First-principles data

Compound	Space group	Case	Theory	Remark	Result	measured
antiperovskite ClNa₃O	-	-	DFT-LDA	-	lattice parameter a 4.386 Å; ρ 2.370 g/cc; mean nearest-neighbour distance 2.375 Å; minimum first-shell distance around Cl 3.101 Å; longest Cl bond length in the first coordination shell 3.101 Å	a = 4.5 Å
MgO₄Zn₃	Cm	-2.4% biaxial strain parallel to (100)	DFT (PBEsol)	-	lattice parameter a 11.95 Å; b 3.172 Å; c-axis lattice parameter 5.467 Å; ρ 5.128 g/cc; mean nearest-neighbour distance 1.951 Å; minimum first-shell distance around Zn 1.948 Å	-
PtS₆SnTa	P3m1	uniaxially strained by -2% along [11̄00]	rev-vdW-DF2	-	lattice parameter a 3.489 Å; c-axis lattice parameter 17.06 Å; ρ 6.266 g/cc; mean nearest-neighbour distance 2.472 Å; minimum first-shell distance around Pt 2.381 Å; longest Pt bond length in the first coordination shell 2.393 Å	-
Mo₂ReS₈V	P6̄m2	-1% biaxial strain parallel to (0001)	PBE+D3(BJ)	-	lattice parameter a 3.120 Å; c-axis lattice parameter 23.81 Å; ρ 5.672 g/cc; mean nearest-neighbour distance 2.379 Å; minimum first-shell distance around S 2.334 Å; longest S bond length in the first coordination shell 2.396 Å	-
CoNi₂PtSi₄	Pm	-2% biaxial strain parallel to (001)	DFT (r2SCAN)	-	lattice parameter a 5.083 Å; b 3.316 Å; c-axis lattice parameter 5.841 Å; ρ 8.160 g/cc; mean nearest-neighbour distance 2.275 Å; minimum first-shell distance around Si 2.207 Å	-
AsFe₂Li₂P	P4mm	uniaxially strained by -0.75% along [001]	DFT (PBEsol)	-	lattice parameter a 3.709 Å; c-axis lattice parameter 5.937 Å; ρ 4.706 g/cc; mean nearest-neighbour distance 2.360 Å; minimum first-shell distance around P 2.195 Å; longest P bond length in the first coordination shell 2.195 Å	-
NbS₄V	P6̄m2	-	PBE+D3(BJ)	-	lattice parameter a 3.232 Å; c-axis lattice parameter 11.72 Å; ρ 4.262 g/cc; mean nearest-neighbour distance 2.411 Å	-
InGa3B4O12	R32	-	DFT (PBE)	-	lattice parameter a 9.521 Å; c-axis lattice parameter 7.470 Å; ρ 4.750 g/cc; mean nearest-neighbour distance 1.516 Å; minimum first-shell distance around O 1.370 Å; longest O bond length in the first coordination shell 1.391 Å	-
CSnTeZn	I2₁2₁2₁	-2% biaxial strain parallel to (001)	DFT (PBE)	-	lattice parameter a 5.268 Å; b 5.383 Å; c-axis lattice parameter 12.35 Å; ρ 6.139 g/cc; mean nearest-neighbour distance 2.282 Å; minimum first-shell distance around Sn 2.205 Å	-
MoNbSe₄	P6̄m2	-0.8% biaxial strain parallel to (0001)	PBE+D3(BJ)	-	lattice parameter a 3.323 Å; c-axis lattice parameter 12.63 Å; ρ 6.939 g/cc; mean nearest-neighbour distance 2.556 Å; minimum first-shell distance around Se 2.535 Å; longest Se bond length in the first coordination shell 2.576 Å	-
Li₆Mn₅O₁₂	C2	-	PBE+U	-	lattice parameter a 5.188 Å; b 8.643 Å; c-axis lattice parameter 9.557 Å; angle β between the conventional lattice vectors a and c 97.90 °	-
Ge₂Mn₆Sn₄Zr	P6/mmm	-	DFT (PBE)	-	lattice parameter a 5.348 Å; c-axis lattice parameter 8.607 Å	-
CdHgMg2Se4	Pmm2	-	DFT (PBE)	-	lattice parameter a 4.340 Å; b 8.672 Å; c-axis lattice parameter 6.057 Å; ρ 4.935 g/cc; mean nearest-neighbour distance 2.623 Å; minimum first-shell distance around Cd 2.679 Å	-
baddeleyite O₂Ti	-	under 8 GPa pressure	DFT (PBEsol)	-	lattice parameter a 4.703 Å; b 4.839 Å; c-axis lattice parameter 4.906 Å; ρ 4.819 g/cc; mean nearest-neighbour distance 1.906 Å; minimum first-shell distance around Ti 1.866 Å	O2Ti (akaogiite, P21/c) at ambient pressure: density = 4.72 g/cm³
CsKPtF6	F-43m	+3% uniaxial strain along [111]	DFT (PBEsol)	-	lattice parameter a 8.745 Å; ρ 4.783 g/cc; mean nearest-neighbour distance 2.183 Å; minimum first-shell distance around F 1.951 Å; longest F bond length in the first coordination shell 1.952 Å; mean ε_trans -0.833 %	-
Mo3ReS4Se4	P3m1	-0.75% biaxial strain in the (0001) plane	PBE+D3(BJ)	-	lattice parameter a 3.205 Å; c-axis lattice parameter 24.62 Å; ρ 6.961 g/cc; mean nearest-neighbour distance 2.447 Å; minimum first-shell distance around Se 2.513 Å; longest Se bond length in the first coordination shell 2.521 Å	-
Pb₂Pt₃STe	R3m	-	DFT (PBE)	-	lattice parameter a 6.310 Å; c-axis lattice parameter 14.51 Å; ρ 11.54 g/cc; mean nearest-neighbour distance 2.563 Å; minimum first-shell distance around S 2.330 Å; longest S bond length in the first coordination shell 2.330 Å	-
AgAl₃Cu	P2/m	uniaxially strained by -0.5% along [100]	DFT (PBEsol)	-	lattice parameter a 5.266 Å; b 4.147 Å; c-axis lattice parameter 7.420 Å; ρ 5.183 g/cc; mean nearest-neighbour distance 2.548 Å; minimum first-shell distance around Al 2.534 Å	-
kesterite Cu₂Se₄SnZn	I4̄	-	DFT (PBE)	-	lattice parameter a 5.769 Å; c-axis lattice parameter 11.53 Å; ρ 5.426 g/cc; mean nearest-neighbour distance 2.468 Å; minimum first-shell distance around Se 2.436 Å; longest Se bond length in the first coordination shell 2.625 Å	a = 5.696, c = 11.385 Å (powder, XRD), density = 5.67 g/cm³
Hf₂O₈SiSn	I4̄m2	+1% biaxial strain parallel to (001)	DFT-LDA	-	lattice parameter a 6.698 Å; c-axis lattice parameter 6.283 Å; ρ 7.444 g/cc; mean nearest-neighbour distance 1.834 Å; minimum first-shell distance around Hf 2.052 Å; longest Hf bond length in the first coordination shell 2.183 Å	-
KLiO₆Ta₂	R32	-	DFT (PBEsol)	-	lattice parameter a 5.497 Å; c-axis lattice parameter 13.76 Å; ρ 6.974 g/cc; mean nearest-neighbour distance 2.074 Å	-
AgMo	Cmmm	+2% biaxial strain parallel to (100)	DFT (PBE)	doubtful	lattice parameter a 3.354 Å; b 4.119 Å; c-axis lattice parameter 4.793 Å; minimum first-shell distance around Ag 2.656 Å; longest Ag bond length in the first coordination shell 3.160 Å	-
CrNb₂Se₄	C2/m	uniaxially strained by +1% along [100]	DFT (PBEsol)	doubtful	lattice parameter a 13.45 Å; b 3.333 Å; c-axis lattice parameter 6.226 Å; ρ 7.292 g/cc; mean nearest-neighbour distance 2.480 Å; minimum first-shell distance around Nb 2.558 Å	CrNb2Se4 (C2/m): a = 14.03, b = 3.481, c = 6.28 Å (diffraction, on the paper's own axes)
B₄Tm₅V₂₁	P6/mmm	-	DFT (PBE)	-	lattice parameter a 5.432 Å; c-axis lattice parameter 17.91 Å	-
Ca2ScNbO6	P4/mmm	-	DFT (PBE)	-	lattice parameter a 4.027 Å; c-axis lattice parameter 8.114 Å; ρ 3.962 g/cc; mean nearest-neighbour distance 2.119 Å	-
Mo3Ru6Co	P3m1	-2.25% biaxial strain in the (0001) plane	DFT (PBEsol)	-	lattice parameter a 2.648 Å; c-axis lattice parameter 21.89 Å; ρ 11.90 g/cc; mean nearest-neighbour distance 2.605 Å; minimum first-shell distance around Co 2.518 Å; longest Co bond length in the first coordination shell 2.648 Å	-
CaGd₂Se₄	Pnma	-	PBE+U	-	lattice parameter a 13.69 Å; b 4.108 Å; c-axis lattice parameter 13.92 Å	-
ClF₂Na	R3̄m	-	DFT (PBEsol)	-	lattice parameter a 5.123 Å; c-axis lattice parameter 8.267 Å; ρ 2.557 g/cc; mean nearest-neighbour distance 1.961 Å	-
La₂O₉Sn₃Sr	P3̄m1	-	DFT (PBEsol)	-	lattice parameter a 5.880 Å; c-axis lattice parameter 7.239 Å; ρ 6.632 g/cc; mean nearest-neighbour distance 2.202 Å; minimum first-shell distance around O 2.045 Å; longest O bond length in the first coordination shell 2.124 Å	-
ZnSn3O4	Pmm2	at 4.5 GPa	r²SCAN+D3(BJ)	-	lattice parameter a 3.712 Å; b 7.522 Å; c-axis lattice parameter 4.376 Å; ρ 6.598 g/cc; mean nearest-neighbour distance 2.088 Å; average nearest-neighbor distance at the 4-coordinate Zn site 2.001 Å	-
HfN₅Nb₂Ti₂	R3m	uniaxially strained by -2% along [0001]	DFT (PBE)	-	lattice parameter a 3.109 Å; c-axis lattice parameter 37.35 Å; ρ 8.443 g/cc; mean nearest-neighbour distance 2.177 Å; minimum first-shell distance around Nb 2.196 Å; longest Nb bond length in the first coordination shell 2.217 Å	-
Al₂Ni₃Ti	P3̄m1	-	DFT (PBEsol)	-	lattice parameter a 4.095 Å; c-axis lattice parameter 5.021 Å; ρ 6.330 g/cc; mean nearest-neighbour distance 2.494 Å	-